DFT results

DFT-PBEsol gives tetragonal Hf2TiSb (No. 123) a calculated band gap Eg of 0.00 eV. GFN1-xTB (tight binding) predicts that GeSi3C4 (P-4m2) (+1.5% uniaxial strain along [001]) has a calculated smallest direct gap of 2.363 eV. TM predicts that rhombohedral SbGa2Al2N5 (No. 160) has a mean atomic volume of 11.9 Å³/atom. DFT-r2SCAN predicts that CsVS2 (C2/c) (-3% uniaxial strain along [010]) (remark: doubtful) has a ΔE vs. the undeformed cell of 1.751 meV atom⁻¹ and a uniaxial stress σ (positive in tension) of -0.622 GPa. DFT-PBEsol gives Pb4Mg2S3Se3 (C2/m) (remark: without LO-TO splitting) a highest Γ-point phonon frequency of 241 cm-1. DFT-HSE06 gives orthorhombic Zr2Co2Ni (No. 71) (remark: doubtful: it relaxed to a cell whose proportions differ from the given one's by over 8%; without LO-TO splitting) a highest Γ-point phonon frequency of 347 cm-1. DFT-HSE06 gives trigonal Ge5C (No. 156) an electronic DOS in a window of about ±0.2 eV centered on the Fermi energy of 0.068 states/eV per atom. DFT-r2SCAN gives monoclinic BaCaN12 (No. 6) (remark: doubtful) a directional harmonic mean hole mass ⟨1/mh*⟩⁻¹ of 6.454 m_0. DFT-HSE06 predicts that cubic TiPt2Al (No. 225) has a calculated band gap Eg of 0.00 eV. DFT-PBEsol gives Cs2LiInCl6 (P-3m1) a relative permittivity εr (electronic contribution, averaged over directions) of 2.992, a mean long-wavelength refractive index of 1.730 and a birefringence (ne − no) of 0.006. SCAN+rVV10 gives trigonal Pt9MgAl2 (No. 164) (fixed Pt9Al2Ga cell) an electronic DOS in a window of about ±0.4 eV centered on the Fermi energy of 0.528 states/eV per atom. rev-vdW-DF2 predicts that N (P63/mmc) (remark: doubtful: two programs disagree under rev-vdW-DF2) has a mean atomic volume of 22.6 Å³/atom. DFT-r2SCAN gives HfTiPd2W2 (Imm2) (+2.25% uniaxial strain along [010]) a lattice constant a of 5.035 Å, a lattice constant b of 5.322 Å, a c-axis lattice parameter of 7.701 Å, a crystallographic density Dx of 12.98 g/cm^3, an average nearest-neighbour interatomic distance of 2.699 Å and a minimum distance from Hf to its nearest neighbors of 3.024 Å. TM gives tetragonal K2MgGeS4 (No. 121) a mean atomic volume of 22.9 Å³/atom. DFT-r2SCAN predicts that tetragonal AgCu2SbTe4 (No. 121) (+0.75% (110) biaxial strain) (remark: without LO-TO splitting) has a highest Γ-point phonon frequency of 169 cm-1. In the lab, unstrained YSi2 (P6/mmm) shows a volume of 17.53 Å³/atom (diffraction). r2SCAN+SOC gives ThSi2-type YSi2 (I41/amd) (-1.5% biaxial strain in the (110) plane) a mean atomic volume of 18.8 Å³/atom.